Calculated properties

PBEsol gives Ta₂O₅(010) surface (space group Cmmm, No. 65) (19.7 Å film) an ionization energy of 5.66 eV.
r2SCAN gives the (11-20) surface of TiTaRu4Al2 (space group R-3m) (10.7 Å film) a work function of 4.58 eV.
PBEsol gives In₄AlP₂As₃(100) surface (space group C2, No. 5) (14.0 Å film) a computed band gap of 0.89 eV.
PET-OMAD-S (machine-learned potential) predicts that the (001) surface of RuPtGeSi (space group P21) (9.9 Å film) has a surface energy of 1.80 J/m2.
r2SCAN predicts that ZrVS₄ (space group P6̄m2, No. 187) (under +1% of biaxial strain in the (0001) plane) has a density of states within about 0.4 eV of the Fermi level of 0.258 states/eV per atom, a spin polarisation near the Fermi level of 26.89 % and a largest spin moment on one atom of 1.084 μB.
PET-OMAD-S (machine-learned potential) predicts that ordered Ta₀.₅Nb₀.₅C(112̄0) surface (space group P6̄m2, No. 187) (3.7 Å film) has a surface energy of 2.22 J/m2.
PBEsol gives ZrPtGe (space group F4̄3m, No. 216) a lattice constant a of 6.128 Å, a density of 10.36 g/cm³, a mean distance to the nearest neighbour of 2.653 Å and a shortest distance between two atoms of 2.653 Å.
r2SCAN predicts that the (110) surface of NiCu2 (space group Immm) (10.2 Å film) (remark: doubtful: it includes the strain energy of another functional's geometry) has a surface energy of 1.75 J/m2.
PBEsol gives In₂AlAsSb₂(112̄0) surface (space group P3m1, No. 156) (8.8 Å film) a surface energy of 0.40 J/m2.
optB86b-vdW gives the (001) surface of δ′-Ti2N (space group I41/amd) (4.4 Å film) a density of states within about 0.2 eV of the Fermi level of 0.578 states/eV per atom.
PET-OMat-S (machine-learned potential) predicts that the (001) surface of Ti2VC3 (space group Immm) (4.5 Å film) has a surface energy of 3.34 J/m2.
PBE0@PBE predicts that BaSeO₃(010) surface (space group P2₁/m, No. 11) (8.5 Å film) has a computed smallest direct gap of 5.804 eV.
PBE gives NiAs-type PtSb(112̄0) surface (6.3 Å film) a density of states within about 0.2 eV of the Fermi level of 0.588 states/eV per atom.
r2SCAN predicts that BaSrCuO₃ (space group Pmmn, No. 59) (remark: doubtful) has a net magnetic moment of 0.04 μB/atom.
Experimentally, ZnO (P63mc) has an ionisation energy of 7.82 eV (photothreshold). PBEsol+D3(BJ) predicts that B1 ZnO(110) surface (15.1 Å film) has an ionization energy of 4.94 eV.
PBEsol gives ordered EuSe₀.₇₅S₀.₂₅ (space group Pm3̄m, No. 221) a density of 7.074 g/cm³, a mean distance to the nearest neighbour of 2.952 Å, a lattice constant a of 5.904 Å, a mean distance from S to its 6 nearest neighbours of 2.952 Å and a mean distance from Se to its 6 nearest neighbours of 2.952 Å.
PBE+D3(BJ) predicts that WMo2ReS8 (space group Pm) has a volume of 17.1 Å³/atom.
When MgO (Fm-3m) is measured, the volume is 9.34 Å³/atom (diffraction). SevenNet-l3i5 (machine-learned potential) gives wurtzite MgO (space group P6₃mc, No. 186) a volume of 12.2 Å³/atom.
r2SCAN gives TiHfCN (space group R3m, No. 160) a volume of 11.0 Å³/atom.
PBEsol gives the (010) surface of Hf2NiCu (space group Amm2) (9.7 Å film) a density of states within about 0.2 eV of the Fermi level of 0.970 states/eV per atom.
PBEsol gives the (010) surface of marcasite-type FeP2 (space group Pnnm) (8.4 Å film) (remark: doubtful) a surface energy of 2.08 J/m2.
PBE gives Co2NiRuSi8 (space group P4/mmm) a density of states within about 0.4 eV of the Fermi level of 0.402 states/eV per atom and an energy of mixing from Ni3RuSi8 and Co3RuSi8 in the Pm-3m structure of -7.089 meV/atom.
PBE gives ordered Sn₀.₇₅Si₀.₂₅O₂ (space group R3̄, No. 148) a lattice constant a of 6.972 Å and a lattice constant c of 8.909 Å.
PBE gives CaTi₂O₅ (space group Pmmn, No. 59) a formation energy of -3.12 eV/atom.